DFT results

formula; symmetry; system; functional; remark; result; experimental value
MnPd₄; I4/m; -; r2SCAN, for its lowest face; -; "surface energy 1.50 J/m²; work function 4.92 eV"; -
Cd8Ga8BiP7S8; P1; -; r2SCANh; -; formation energy -0.62 eV per atom; -
MnNi₄; I4/m; -; DFT (r2SCAN); -; "density 8.66 g/cm³; energy above competing phases 54 meV/atom; cohesive energy 4.48 eV/atom; states at Fermi level 0.73 per eV per atom"; -
ilmenite cadmium metastannate; -; -; hybrid DFT (HSE06); -; theoretical band gap 2.79 eV; band gap = 3.07 eV (ilmenite)
Dy₂O₂S (dysprosium oxysulfide); P3̄m1; (011̄1) slab; r2SCAN+rVV10; 4f levels left out; "semilocal electron affinity 2.36 eV; semilocal ionisation energy 5.69 eV"; -
Ce3GeO8; I-42m; neutral Ce vacancy, Ce-rich; DFT (r2SCAN); -; formation energy 14.41 eV; -
orthoferrite TmFeO₃; -; -; r2SCAN+U; -; volume 11.0 Å³ per atom; volume = 11.10 Å³/atom (diffraction)
SbAsSe3; Pnma; (100) surface, slab: large; the study of adsorption in HSE06 (starting from r2SCAN+rVV10's structures); -; adsorption energy of CO by HSE06 -0.01 eV; -
Sr₂Mg₁₂Ag₇; P6̄; -; r2SCAN+rVV10; -; formation energy -0.14 eV per atom; -
Mg₂GaSbO₆; R3; -; DFT (r2SCAN); -; bulk modulus 170 GPa; -
SrLu2O4; Cmcm; -; DFT (r2SCAN); -; "shear modulus 74 GPa; Young's modulus 188 GPa"; -
IrIn₃₁Sb₃₂; P4̄3m; -; r2SCAN+rVV10; -; formation energy -0.17 eV per atom; -
Pa₂Os₆B; Fm3̄m; -; r2SCAN+rVV10; -; "density 19.28 g/cm³; energy above competing phases -64 meV/atom; cohesive energy 8.34 eV/atom; states at Fermi level 0.49 per eV per atom"; -
Ga2SiTe; I-42d; -; r2SCAN+rVV10; -; "binding energy of a hydrogen-like donor 27.9 meV; orbital radius of a hydrogen-like donor 17.5 Å; static permittivity that screens a point charge 14.5"; -
Ca₂Pd₄Ga₃; Cmce; -; DFT (r2SCAN); -; net magnetic moment 0.00 μB per atom; -
BeCN2; I-4m2; interstitial Be; r2SCAN, against HSE06's band edges; -; "defect's donor level, below the conduction-band bottom 3.36 eV; defect's acceptor level, above the valence-band top 3.53 eV; defect's deepest level, from the nearer band edge 1.64 eV"; -
AlTi₂O₅; Cmcm; (1 1 0) slab; the study of adsorption in HSE06 (starting from r2SCAN's structures); -; adsorption energy of H by HSE06 0.23 eV; -
Ca₂Cu; Pnma; -; r2SCAN+rVV10; -; net magnetic moment 0.00 μB per atom; -
rock-salt vanadium(IV) carbide; -; -; DFT (r2SCAN); -; formation energy -0.53 eV per atom; formation enthalpy = -100 kJ/mol (fcc metal sublattice, 298 K)
InGaSe₂; P3m1; -; rev-vdW-DF2; -; "density 4.65 g/cm³; energy above competing phases 127 meV/atom"; -
TiTe₃ (titanium tritelluride); P2₁/m; (1 0 2̄) slab; r2SCAN+rVV10; -; surface energy 0.26 J/m²; -
C40 VSi2; P6422; (21-31) surface; DFT (r2SCAN); -; surface energy 2.22 J/m²; -
Ir₂Sn₂Si; P6₃/mmc; -; DFT (r2SCAN); -; "density 11.28 g/cm³; cohesive energy 5.25 eV/atom; states at Fermi level 0.335 per eV per atom"; -
Zr₂CuGe₄; Cmcm; -; RPBE; −1.12 eV on another face; adsorption energy of OH by RPBE -0.10 eV; -